- Sc₂GaN₃ [P3̄m1], Cd_Ga center, 1 in every 4 substituted: DFT-PBEsol (remark: doubtful) total spin moment ms of the cell 0.289 Bohr magnetons, maximum local spin moment 0.027 Bohr magnetons
- Sr₄Se₃S [Pm3̄m]: DFT (LDA) effective mass of electrons 0.36 m0
- Ta2Nb2CN3 [P3m1], (11-20) surface, 7.5 Å film: DFT (r2SCAN) (remark: doubtful: it includes the strain energy of another functional's geometry) E_surf 3.07 J m-2
- Al₃V₃C₄O₄ [Pm], F_O center (next to 3 V), x_F = 25%: HSEsol total spin moment ms of the cell 3.33 Bohr magnetons, maximum local spin moment 1.431 Bohr magnetons
- WTe2 [Pmn21], sheet, 3 layers: r2SCAN+rVV10 DOS near EF (about ±0.2 eV) 0.168 states/eV per atom
- FeCl₂ (iron(II) chloride) [R3̄m], freestanding sheet, 1 layer thick: LDA (VWN) DOS near EF (about ±0.2 eV) 0.829 states/eV per atom, spin polarisation of the electronic states near the Fermi level -100 %, maximum local spin moment 3.492 Bohr magnetons
- NbIr3, (111) film, about 9 Å thick, with Ni for the outermost Ir: DFT-PBE average nearest-neighbor distance 2.540 Å, geometric thickness (center to center of the outermost atoms) 6.459 Å, nearest-neighbour distance from a substitution site to the rest of the slab 2.485 Å
- Ag₂CuSn [P2₁/m], (010)-oriented surface, 4.5 Å thick film: DFT-PBE (remark: doubtful: it includes the strain energy of another functional's geometry) E_surf 0.64 J m-2
- MgZnSn2O6 [R3]: r2SCANh calculated band-gap energy 3.05 eV
- MnP-type platinum monosilicide: DFT-PBE unit-cell edge length a 5.661 Å, cell length b 3.635 Å, c 5.995 Å, density 12.02 g/cm³, average nearest-neighbor distance 2.442 Å, smallest interatomic separation 2.442 Å; vs observed: a = 5.577 Å (diffraction, on the paper's own axes), density = 12.4 g/cm³ (MnP type)
- tistarite (titanium sesquioxide), (0001)-oriented surface, 6.9 Å thick film: DFT-PBEsol vacuum work function 3.15 eV; vs observed: Ti2O3 (R-3c): work function = 3.9 eV (single crystal, (10-12) face, UHV cleaved)
- zinc-blende BP [F-43m], (110) surface, 9.6 Å film: DFT (r2SCAN) ionisation energy 5.78 eV
- Nb3WTe6S2, sheet: DFT (LDA) (remark: doubtful: it includes the strain energy of another functional's geometry) enthalpy of mixing from the two-dimensional end members W₂Te₃S and Nb₂Te₃S of the same structure type -2.381 meV/atom
- InGaPAs [P3m1], (112̄0)-oriented surface, 4.1 Å thick film: DFT-PBE average nearest-neighbor distance 2.400 Å, separation of the film's two opposite outermost atomic planes 2.541 Å, smallest interatomic separation 2.331 Å
- Ga₃Al₂As₅ [R3m], neutral V_As center (site 3 of 5), 40-atom supercell: PBEsol+D3 calculated highest occupied to lowest unoccupied eigenvalue gap 0.000 eV
- PdSeS [Pca2₁]: optB88-vdW calculated highest occupied to lowest unoccupied eigenvalue gap 0.016 eV
- costibite cobalt sulfoantimonide [Pmn2₁], (010)-oriented surface, 9.7 Å thick film: DFT (LDA) vacuum work function 4.45 eV
- FeSbO₄ (iron(III) antimonate) [F222], neutral V_Sb center, 36-atom supercell: DFT (r2SCAN) calculated widest DOS gap near the Fermi level EF 0.326 eV, calculated highest occupied to lowest unoccupied eigenvalue gap 0.317 eV
- monoclinic zirconium oxide [P2₁/c], (010)-oriented surface, 5.2 Å thick film: revPBE ionisation energy 3.80 eV
- Zr2NbMoC4 [C2/m], (010) surface, 8.0 Å film: DFT-PBEsol DOS near EF (about ±0.2 eV) 0.388 states/eV per atom
- rutile-type molybdenum(IV) oxide, (001)-oriented surface, 4.0 Å thick film: DFT (LDA) vacuum work function 3.68 eV; vs observed: MoO2 (P21/c): work function = 5.9 eV (photoemission spectroscopy)
- RuIr [P4/mmm], (110)-oriented surface, 9.6 Å thick film: DFT-PBEsol DOS near EF (about ±0.2 eV) 1.327 states/eV per atom
- B₃As₂Sb [P3m1], (112̄0)-oriented surface, 7.0 Å thick film: PW91 electron affinity 4.70 eV
- rock-salt hafnium monocarbide [Fm3̄m]: optB88-vdW volume 12.5 Å^3/atom